1. IrGa3SeS2 (Cm, monoclinic): r²SCAN+rVV10 (remark: without LO-TO splitting) maximum zone-center phonon frequency (no LO-TO splitting) 359 cm⁻¹
2. GaInO3 II: Boltzmann equation in PBEsol orientation-averaged κ_lat at T = 300 K from PBEsol 21.39 W/m-K
3. α-SnS: r²SCAN, of the electrons alone, at long wavelengths linear birefringence 0.279, refractive index 3.529; vs measured: SnS (Pnma): refractive index = 3.6 (single crystal, doped, infrared reflectivity)
4. Cs2BiInBr6 (R-3): r²SCAN+rVV10 ρ_calc 4.51 g cm⁻³, E_compound − E_competing phases 66 meV per atom, cohesive energy of the solid 2.90 eV per atom
5. BiSF (Pnma): r²SCAN+rVV10 ρ_calc 7.60 g cm⁻³, E_compound − E_competing phases 71 meV per atom, cohesive energy of the solid 3.54 eV per atom
6. CaHSeI (C2/m, monoclinic): r²SCAN+rVV10 average volume per atom 29 Å³ per atom
7. Al2YSi2 (P-3m1, trigonal): r²SCAN+rVV10 ρ_calc 3.32 g cm⁻³, E_compound − E_competing phases -6 meV per atom, cohesive energy of the solid 4.71 eV per atom, electronic DOS g(EF) 0.31 per eV per atom
8. Sc9B4C3 (R-3m, rhombohedral): r²SCAN E_form -0.6 eV per atom
9. LaPbO2Cl (P2_1/m, monoclinic): HSE06 theoretical Eg^dir 4.41 eV
10. Y2Ni2I (P-6m2): r²SCAN+rVV10 average volume per atom 23 Å³ per atom
11. LiCuS (Cmme): r²SCAN+D4 average volume per atom 17 Å³ per atom
12. AlMgGe (P4/nmm, tetragonal): r²SCAN integrated solar absorptance A_sol of an optically flat surface 33 %, localized surface plasmon resonance quality factor −ε1/ε2 at 800 nm 0.64, power reflection coefficient at 800 nm 74 %, visible light transmittance of a film 10 nm thick 29 %, reflectance contrast between polarisations at 800 nm 8 points, intermediate-to-maximum principal plasma frequency ratio 1
13. AlSrSiH (P3m1, trigonal): r²SCAN (remark: without LO-TO splitting) maximum zone-center phonon frequency (no LO-TO splitting) 1282 cm⁻¹
14. AlGaCaO4 (Imma, orthorhombic): HSE06 theoretical energy band gap 5.0 eV
15. Pd2Cu2H (P4/mmm): r²SCAN net magnetization 0.0 Bohr magnetons per atom
16. 1212-type Cu2CaSr2TlO7: r²SCAN+rVV10 average volume per atom 13 Å³ per atom